Calculated properties

* SrPd2PAs [P4mm]: PET-OMat-S (machine-learned potential) isotropic shear modulus μ (Hill approximation) 32.35 GPa, Young's modulus E in the Hill approximation 85.51 GPa, elastic constant C11 133.9 GPa, elastic constant C12 46.38 GPa, elastic constant C13 55.35 GPa, elastic constant C33 138.0 GPa
* Ca6SiGeO2 [#44]: WC (remark: doubtful: so small a gap may close between the k-points) calculated bandgap energy 0.02 eV; vs experimental value: Ca6SiGeO2 (alloy, Pnma): band gap 0.84 eV (diffuse reflectance)
* Ga3TeSeS, two-dimensional crystal: MACE-MPA-0 (machine-learned potential) enthalpy of formation -0.54 eV atom⁻¹
* TiSe [P63/mmc], (10-10) surface, 5.8 Å film: GGA-PBEsol E_surf 0.84 J/m²
* K4NaCl5 [C2/m], (100) surface, 12.8 Å film: PBE+D3(BJ) (remark: doubtful: it includes the strain energy of another functional's geometry) E_surf 0.47 J/m²
* Pd2GeSi [Pmc21]: LDA (VWN) electronic density of states near the Fermi level (within about 0.4 eV) 0.279 states/eV per atom
* Pt-Rh compound Pt2Rh [#164], (0001) slab, 6.8 Å slab: GGA-PBE average nearest-neighbour interatomic distance 2.742 Å, z_max − z_min of the slab's atomic positions 4.447 Å, shortest nearest-neighbor distance 2.742 Å
* hafnium zirconium selenide (HfZr2Se6), two-dimensional crystal: HSE conduction band minimum below the vacuum level 4.92 eV
* Zn6SSe5 [#156], neutral missing Zn atom (site 3 of 6), 48-site supercell: GGA-PBEsol calculated electronic gap between occupied and empty levels 0.000 eV
* Hf2Zr2S5Se3, two-dimensional crystal: HSE ionisation energy 6.36 eV
* WZ indium(III) phosphide(10-10) surface, 14.6 Å slab: GGA-PBE ionisation energy 5.14 eV; vs experimental value: InP (phase not stated): ionisation energy 5.69 eV (photothreshold)
* ordered Sn0.75Si0.25 [#115]: PET-OMat-S (machine-learned potential) bulk modulus B0 41 GPa
* hexagonal indium(III) nitride(10-10) surface, 6.1 Å slab: GGA-PBE conduction band minimum below the vacuum level 4.53 eV; vs experimental value: InN (P63mc): electron affinity 5.8 eV (approximate)
* PbSb2O6-type calcium metaantimonate(11-20) surface, 10.5 Å slab: r²SCAN (remark: doubtful: it includes the strain energy of another functional's geometry) E_surf 1.52 J/m²
* ordered Ge1.5Si1.5N4 [#146], neutral missing Ge atom, 28-site supercell, all Δμ = 0 relative to the elemental phases: DFT-LDA (remark: doubtful: it includes the strain energy of another functional's geometry) energy of formation 8.64 eV
* InGaS2 [R3m], sheet, 2 layers: HSE06@PBE (remark: doubtful) conduction band minimum below the vacuum level 3.96 eV
* tantalum nickel selenide [#63]: PBE+D3(BJ) lattice parameter a 3.443 Å, b-axis length 12.68 Å, unit-cell edge length c 15.56 Å, density ρ 7.969 g/cc, average nearest-neighbour interatomic distance 2.466 Å, average interlayer distance d 6.342 Å
* CoNiGeSi [Pmn21], (010) surface, 16.0 Å film: GGA-PBE E_surf 2.07 J/m²
* cadmium selenide(110) surface [#225], 9.9 Å slab: r²SCAN electronic density of states near the Fermi level (within about 0.2 eV) 0.132 states/eV per atom
* rutile-type silicon dioxide(001) surface, 8.1 Å slab: HSE06@PBE ionisation energy 8.20 eV; vs experimental value: SiO2 (amorphous): ionisation energy 9.4 eV
* MoSeTe [P-6m2], Cl substituting for Se, 1 in 8: rev-vdW-DF2 lattice parameter a 3.424 Å, unit-cell edge length c 13.48 Å, doped-site bond distance d_avg, averaged over the 3 nearest neighbours 2.544 Å, relative change in volume per atom 0.061 %
* ordered Ge0.5Si0.5O2 [#113]: HSE06@PBE calculated largest energy gap near the Fermi level 4.951 eV, calculated electronic gap between occupied and empty levels 4.951 eV
* ZrO2 [P42/nmc], (101) surface, 14.7 Å film: rigid-ion Morse (force field) (remark: doubtful: this method may have relaxed the cell to another structure than the given one) E_surf 1.58 J/m²; vs experimental value: ZrO2 (tetragonal, P42/nmc): mean surface energy 0.9 J/m² (nanostructure, surface enthalpy, nanocrystalline samples, area from XRD crystallite size, oxide melt solution calorimetry)
* monoclinic sodium nickelate(100) surface, 5.0 Å slab: DFT-LDA (remark: doubtful: it includes the strain energy of another functional's geometry) E_surf 1.12 J/m²